Computed values

| Crystal | Space group | System | Theory | Remark | Result | experimental value |
|---|---|---|---|---|---|---|
| Nb4GeSe8 | F-43m | (0 0 1) surface plane, t_film = 15.6 Å | DFT (PBEsol) | - | work function 4.72 eV | - |
| PuOBr | P4/nmm | (100) surface, 6.1 Å film | DFT (PBEsol) | - | surface energy 0.82 J/m² | - |
| cadmium telluride | Pbca | - | r2SCAN+rVV10 | - | volume 34.9 Å³ per atom | CdTe (F-43m): volume 34.01 Å³/atom (diffraction) |
| beta-yttrium disilicate | - | Br_O (site 1 of 3), 1/21 substitution | TASK | - | net spin moment of the cell 1 μB; largest spin moment on one atom 0.155 μB | - |
| Fe2NiGa | F-43m | - | HSE06 hybrid DFT | doubtful: it includes the strain energy of another functional's geometry | formation energy -0.18 eV per atom | - |
| La2Rh3PtP4 | C222 | Ru_Rh (4-fold site), 1/9 substitution | r2SCAN meta-GGA | doubtful: it includes the strain energy of another functional's geometry | substitution energy 0.25 eV | - |
| InAl3PAs3 | Pmm2 | Zn_Al (site 3 of 3), 1/12 substitution | DFT (PBEsol) | - | calculated widest gap near the Fermi level 1.101 eV; calculated gap between filled and empty levels 0.000 eV | - |
| ZrMo2VS8 | Pmm2 | Te substituting for S (next to 2 Mo and 1 V), 1 in 16 | rVV10 | - | substitution energy 0.99 eV | - |
| lead(II) oxide | Pnma | atomically thin sheet, 2-layer-thick film | LAK | - | electron affinity 2.15 eV | - |
| scheelite-type SrZnF4 | - | (0 0 1) surface plane, t_film = 8.7 Å | DFT-LDA | - | ionization energy 8.33 eV | - |
| RuNbO4 | P-421m | Se_O (next to 1 Nb and 2 Ru), 1/16 substitution | r2SCAN meta-GGA | - | density of states within about 0.4 eV of the Fermi level 0.334 states/eV per atom | - |
| t-zirconia | - | Ga_Zr, 1/8 substitution | DFT (PBEsol) | - | lattice constant a 3.595 Å; lattice constant c 5.084 Å; mean distance from the doped site to its 4 nearest neighbours 1.886 Å; change in volume per atom -1.239 % | - |
| ZrPtIn5 | P4/mmm | Fe_Pt, 1/4 substitution | HSE06 hybrid DFT | - | density of states within about 0.4 eV of the Fermi level 0.372 states/eV per atom; spin polarisation near the Fermi level -1.16 %; largest spin moment on one atom 2.727 μB | - |
| Sc2VC2 | C2/c | (0 1 0) surface plane, t_film = 9.7 Å | HSE06 hybrid DFT | doubtful: it includes the strain energy of another functional's geometry | surface energy 2.27 J/m² | - |
| CuCd2GaS4 | Cm | (0 1 0) surface plane, t_film = 9.7 Å | r2SCAN+D3(BJ)-ATM | - | electron affinity 3.96 eV | - |
| half-Heusler ZrIrAs | F-43m | (110) surface, 12.9 Å film | HSE06 hybrid DFT | - | calculated band gap 0.35 eV | - |
| BaLa2Ru6Sb6 | Fmmm | - | r2SCAN meta-GGA | - | formation energy -0.56 eV per atom | - |
| Mg6MnO8 | Fm-3m | - | DFT (PBEsol) | - | shear modulus (Hill average) 106.1 GPa; Young's modulus (Hill average) 255.7 GPa; elastic constant C11 268.9 GPa; elastic constant C12 82.58 GPa | - |
| HfNbSn2S8 | - | neutral Vac_Sn (site 2 of 2) in a sheet, 36 atoms per supercell, pure elements as reference | PET-OMat-S (machine-learned potential) | - | formation energy 3.35 eV | - |
| MgLaCuGa | F-43m | neutral Vac_Ga, 32 atoms per supercell, pure elements as reference | r2SCAN+SOC | doubtful | formation energy 1.10 eV | - |
| Nb3VS8 | Imm2 | - | HSE06+D3(BJ) | - | calculated band gap 0.00 eV | - |
| Ti2WCuAl8 | Amm2 | Ge_Al (next to 6 Al, 2 Cu, 2 Ti and 2 W), 1/24 substitution | BEEF-vdW | - | density of states within about 0.4 eV of the Fermi level 0.453 states/eV per atom | - |
| strontium hafnate | Cmcm | - | DD-PBE0 | - | calculated widest gap near the Fermi level 6.204 eV; calculated gap between filled and empty levels 6.204 eV | SrHfO3 (cubic perovskite, Pm-3m): band gap 6.1 eV |
| silicon monosulfide | Cmc21 | - | vdW-DF3-opt2 | - | calculated band gap 0.00 eV | - |
| Fe14AlSi | P4/mmm | neutral Fe vacancy (site 5 of 5), 32-atom cell, from the pure elements | BEEF-vdW | doubtful: it includes the strain energy of another functional's geometry | formation energy 1.77 eV | - |
| Ta2NbP | Cmcm | (010) surface, 14.4 Å film | r2SCAN+SOC | - | calculated band gap 0.00 eV | - |
| Pb5S2SeTe2 | Imm2 | (0 1 0) surface plane, t_film = 6.2 Å | HSEsol | - | ionization energy 4.78 eV | - |
| SrIrZnSn | R3m | - | HSE06 hybrid DFT | - | calculated band gap 0.00 eV | - |
| Ti5Sn3 | P63/mcm | Zr_Ti (15-fold site), 1/20 substitution | HSE06 hybrid DFT | - | density of states within about 0.4 eV of the Fermi level 0.510 states/eV per atom | - |
| CaPtCuGa2 | P4/nmm | (100) surface, 6.4 Å film | r2SCAN meta-GGA | - | mean distance to the nearest neighbour 2.561 Å; distance between the film's outermost nuclei 4.475 Å; shortest distance between two atoms 2.332 Å | - |
| Au3InSb2 | I4/mmm | (1 1 0) surface plane, t_film = 8.4 Å | vdW-DF | doubtful | density of states within about 0.2 eV of the Fermi level 0.413 states/eV per atom | - |
| MgSnPAs | I212121 | Bi_Sn, 1/8 substitution | HSE06 hybrid DFT | - | calculated widest gap near the Fermi level 0.604 eV; calculated gap between filled and empty levels 0.000 eV | - |